SevenNet-l3i5 (machine-learned potential) run on InBN2 (space group R3m) finished: formation energy = 0.11 eV/atom
r2SCAN meta-GGA run on Ca3BiCl3 (space group Pm-3m) finished: formation energy = -2.06 eV/atom
r2SCAN+rVV10 run on Sn3Pb4Si3 (space group #8) (remark: doubtful: it includes the strain energy of another functional's geometry) finished: formation energy = 0.25 eV/atom
DFT (PBEsol) run on Sn2HfTiO6 (space group #38) finished: formation energy = -2.50 eV/atom
PET-MAD-S 1.6 (machine-learned potential) run on LiBaBi (space group #187) finished: formation energy = -0.99 eV/atom
PBE+D3(BJ) run on TiReS2Te2 (space group #187) finished: formation energy = -0.59 eV/atom
DFT-LDA run on ZnSnSeTe (space group #160) (remark: doubtful: it includes the strain energy of another functional's geometry) finished: formation energy = -0.20 eV/atom
DFT-LDA run on MnNbI6 (space group #162) (remark: doubtful: it includes the strain energy of another functional's geometry) finished: formation energy = -0.74 eV/atom
revTPSS run on fluorite CdF2 finished: formation energy = -2.15 eV/atom; vs measured: formation enthalpy -700 kJ/mol (298 K, thermochemical tables)
DFT (PBEsol) run on AgPt (space group #187) finished: formation energy = -0.04 eV/atom
DFT (PBEsol) run on ScInAlN3 (space group P-3m1), P-3m1 order with 17% unlike pairs finished: formation energy = -0.98 eV/atom
RPBE run on ZnSnO3 (space group #155) (remark: doubtful: it includes the strain energy of another functional's geometry) finished: formation energy = -1.31 eV/atom
PET-OMAD-S (machine-learned potential) run on Ca4Cu2PbBi (space group #166) finished: formation energy = -0.40 eV/atom
PBE+D3(BJ) run on Bi4Se3Te3 (space group Cm) finished: formation energy = -0.24 eV/atom
MS2 run on As2SiMoO8 (space group #6) (remark: doubtful: it includes the strain energy of another functional's geometry) finished: formation energy = -1.61 eV/atom
PET-OMAD-S (machine-learned potential) run on SiMo4Ge7 (space group #6) finished: formation energy = -0.29 eV/atom
RPBE run on Ga4Sn3Pb (space group #121) (remark: doubtful: it includes the strain energy of another functional's geometry) finished: formation energy = 0.14 eV/atom
DFT (PBE) run on In5P2AsN2 (space group Cm) (remark: doubtful: it includes the strain energy of another functional's geometry) finished: formation energy = -0.04 eV/atom
vdW-DF-C09 run on Fe4Co (space group I4/mmm) (remark: doubtful: it includes the strain energy of another functional's geometry) finished: formation energy = -0.01 eV/atom
optB88-vdW run on Ni4NbZrSi4 (space group Cmmm) finished: formation energy = -0.62 eV/atom
PET-OMat-S (machine-learned potential) run on Sn2HfGeN4 (space group #8) finished: formation energy = -0.36 eV/atom
DFT-LDA run on GeSiCSn (space group P3m1) (remark: doubtful: it includes the strain energy of another functional's geometry) finished: formation energy = 0.52 eV/atom
r2SCAN+D3(BJ) run on MoReS2Te2 (space group Pmn21) finished: formation energy = -0.42 eV/atom
PBE+D3(BJ) run on NbW3Se5Te3 (space group #8) finished: formation energy = -0.44 eV/atom
RPBE run on ScInGa2O6 (space group P-3m1) (remark: doubtful: it includes the strain energy of another functional's geometry) finished: formation energy = -1.97 eV/atom
PBE+D3(BJ) run on PbSnAs2 (space group R3m) finished: formation energy = 0.09 eV/atom
DFT (PBEsol) run on Ti2AgCu (space group #99) finished: formation energy = -0.09 eV/atom
MACE-MPA-0 (machine-learned potential) run on GaBNSb (space group P3m1) finished: formation energy = 0.06 eV/atom
r2SCAN+D3(BJ)-ATM run on SnGeSi2O8 (space group #6) finished: formation energy = -2.30 eV/atom
DFT (PBE) run on Ba2TiSnO6 (space group #225) (remark: doubtful: it includes the strain energy of another functional's geometry) finished: formation energy = -2.61 eV/atom
DFT-LDA run on Hg3SSeTe (space group #156) finished: formation energy = -0.21 eV/atom
DFT (PBEsol) run on Ta2ZrC3 (space group #139) finished: formation energy = -0.76 eV/atom